Simulation summary

orthorhombic FeB2 (No. 62) by r2SCAN meta-GGA → maximum directional lattice thermal conductivity at room temperature from the Boltzmann transport equation with r2SCAN 57.04 W m⁻¹ K⁻¹, fraction of bulk lattice thermal conductivity retained at a grain size of 50 nm at room temperature (r2SCAN) 39.5 %
monoclinic ScMo2O6 (10-1) surface (No. 14) by r2SCAN meta-GGA → E_vac − EF 5.2 eV
tetragonal NbPd7 (No. 139) by r2SCAN meta-GGA → λ⟨ω²⟩ (r2SCAN, with any SOC correction) 40 meV², Allen-Dynes logarithmic average frequency ωln (r2SCAN, any SOC correction included) 15.1 meV
Cd4TeSe2S (I-42m) by r2SCAN+rVV10 → theoretical density 5.51 g/cc, energy above the convex hull of competing phases 11 meV atom⁻¹, cohesive energy 2.70 eV per atom
monoclinic La2ZnTiO6 (No. 14) by GGA-PBEsol → V/N 12 Å³/atom [experimental value: volume = 12.33 Å³/atom (diffraction)]
CdI2-type HfS2 by r2SCAN meta-GGA → r2SCAN electronic dielectric constant 8.09 [experimental value: electronic permittivity = 6.3 (in the basal plane, FTIR micro-reflectance)]
monoclinic CuMnO2 (No. 12), gap: HSE06, wavelength: 589, thickness: 100 by r2SCAN+U with independent particles and HSE06's gap, where absorption reaches 1 per μm (remark: by direct transitions alone, 0.44 eV above the indirect gap) → absorption onset (α = 1 μm⁻¹) 2.47 eV
monoclinic SiS2 (No. 14) by r2SCAN+rVV10 → lowest Γ-point optical vibrational wavenumber 83 cm-1, highest optical phonon frequency for q → 0 including the nonanalytic term 623 cm-1, out-of-plane static dielectric constant 4.11
rhombohedral Sr6CaSn(BO3)6 (No. 148) by r2SCANh → εs 10
triclinic Hf3ZrO (No. 2) by r2SCAN meta-GGA → incompressibility 140 GPa
ScNb2B6 (P6/mmm) by r2SCAN meta-GGA → net magnetic moment μ 0.0 μ_B/atom
LiGd4CuO8 (Cmmm) by r2SCAN meta-GGA → maximum on-site magnetic moment 6.85 μB, magnetization 0.00 T, E(lowest non-FM order) − E(FM) -5 meV per magnetic atom
orthorhombic Y3ScS6 (No. 58) by r2SCAN meta-GGA → theoretical density 3.98 g/cc, energy above the convex hull of competing phases 13 meV atom⁻¹, cohesive energy 5.76 eV per atom
monoclinic SrSbBr (No. 12) by r2SCAN+rVV10 → net magnetic moment μ 0.0 μ_B/atom
monoclinic Hf3CoGe3 (No. 12) by r2SCAN meta-GGA → V/N 17 Å³/atom
trigonal CaAl2Ge2 (No. 164) by r2SCAN, from the Fermi surface → mean plasma energy ħω_p 0.90 eV
Fe6Co (R-3m) by r2SCAN, from the optical spectrum → ωp,intra 5.85 eV
cubic Ca3Ti5O12 (No. 230) by r2SCAN meta-GGA → formation enthalpy -3.4 eV per atom
orthorhombic Na2GeO3 (No. 36) by r2SCAN meta-GGA → shear modulus G 30 GPa, elastic modulus 78 GPa
rhombohedral Sr2ZnTeO6 (No. 148) by r2SCAN+U → V/N 13 Å³/atom
orthorhombic InGa2AlO6 (No. 33), temperature: 300 by HSE06 hybrid DFT → HSE06-BTE average κ_lat at room temperature with no isotope scattering 3.04 W m⁻¹ K⁻¹, four-phonon scattering fraction for heat-carrying phonons at room temperature (BTE, HSE06) 12.2 %, thermal-conductivity-weighted median phonon mean free path at room temperature from HSE06 BTE calculations 14.5 nm
elpasolite K2NaScF6 (Fm-3m) by r2SCAN meta-GGA → theoretical density 2.89 g/cc, energy above the convex hull of competing phases -28 meV atom⁻¹, cohesive energy 4.78 eV per atom
rhombohedral Tb2H4Se (No. 166) by DD-r2SCANH (remark: 4f levels left out) → calculated band gap 2.2 eV
tetragonal YAgTe2 (No. 113), temperature: 300 by HSE06 hybrid DFT → largest eigenvalue of the κl tensor at room temperature (HSE06 + BTE) 1.13 W m⁻¹ K⁻¹, HSE06-BTE average κ_lat at room temperature with no isotope scattering 1.13 W m⁻¹ K⁻¹, four-phonon scattering fraction for heat-carrying phonons at room temperature (BTE, HSE06) 11.9 %, thermal-conductivity-weighted median phonon mean free path at room temperature from HSE06 BTE calculations 21.1 nm, HSE06 lattice thermal conductivity in the a direction at room temperature from the phonon BTE 1.13 W m⁻¹ K⁻¹, lattice contribution to the thermal conductivity along b at room temperature (Boltzmann transport, HSE06 hybrid functional) 1.13 W m⁻¹ K⁻¹
orthorhombic Sc12Ni5Sb (No. 71) by r2SCAN meta-GGA (remark: the magnetic order is undecided) → net magnetic moment μ 0.1 μ_B/atom
cubic NiGaSn (No. 216) by r2SCAN, from the optical spectrum → ωp,intra 7.33 eV
orthorhombic La3Rh4P4 (103) surface (No. 71) by r2SCAN meta-GGA → surface energy 1.1 J/m2
BiV5O10 (P1) by r2SCAN+U → V/N 11 Å³/atom
orthorhombic KAlSb4 (No. 62) by Boltzmann equation in r2SCAN+rVV10 → relative coherence contribution to the lattice thermal conductivity at room temperature (BTE, r2SCAN) 5.00 %, ratio of maximum to minimum directional lattice thermal conductivity at room temperature from the Boltzmann transport equation with the r2SCAN functional 4.17, 300 K lattice thermal conductivity (LTC) in the lowest-κ direction from r2SCAN Boltzmann transport calculations 0.79 W m⁻¹ K⁻¹, mean relative phonon linewidth at room temperature (BTE, r2SCAN) 1.40 %, mean κ_lat at room temperature obtained by solving the phonon Boltzmann equation with r2SCAN force constants 1.64 W m⁻¹ K⁻¹
monoclinic MnCo3B4 (No. 6) by r2SCAN meta-GGA → net magnetic moment μ 0.3 μ_B/atom [experimental value: Co0.75Mn0.25B (alloy, Pnma): saturation moment per atom = 0.2646 μB (VSM)]
Mg3OsO6 (R-3), (3-2-12) surface by r2SCAN meta-GGA → surface energy 1.2 J/m2
tetragonal ZnBeTe2 (No. 122) by HSEsol (remark: without LO-TO splitting) → highest phonon wavenumber at q = 0 (without LO–TO splitting) 487 cm-1